Computed values

Q: What does SevenNet-0 (machine-learned potential) give for ordered ScTa0.5Nb0.5O4 [Pmmm] (1/1 SL)?
A: The incompressibility is 178 GPa.

Task: estimate the r²SCAN+D3(BJ) result for a 2D form of InS (remark: doubtful: it includes the strain energy of another functional's geometry).
Answer: ΔEf -0.71 eV/atom

Q: What does PET-OMat-S (machine-learned potential) give for Zr6AlSn [Pm-3]?
A: The ΔEf is -0.31 eV/atom.

Experimentally, MoSSe (P3m1) has a band gap of 1.96 eV (film, 1 layer, 13 K, scanning tunnelling spectroscopy).
Task: estimate the r2SCAN result for MoSSe [P-6m2].
Answer: calculated energy band gap 0.70 eV

Task: estimate the PET-MAD-S 1.6 (machine-learned potential) result for ordered In0.5Ga0.5P0.5Sb0.25As0.25 [P3m1] (2/2 SL).
Answer: ΔEf -0.30 eV/atom

Q: What does PBE give for PdNiZn2 [Pmmm]?
A: The ΔEf is -0.39 eV/atom.

Task: estimate the GLLB-SC result for matlockite-type BaFBr [P4/nmm].
Answer: hole effective mass (harmonic mean over directions) 1.240 m_0

Task: estimate the vdW-DF2 result for a sheet of CoBr2 (two layers, parallel, Br over a deeper Br).
Answer: E_vac − E_CBM 5.86 eV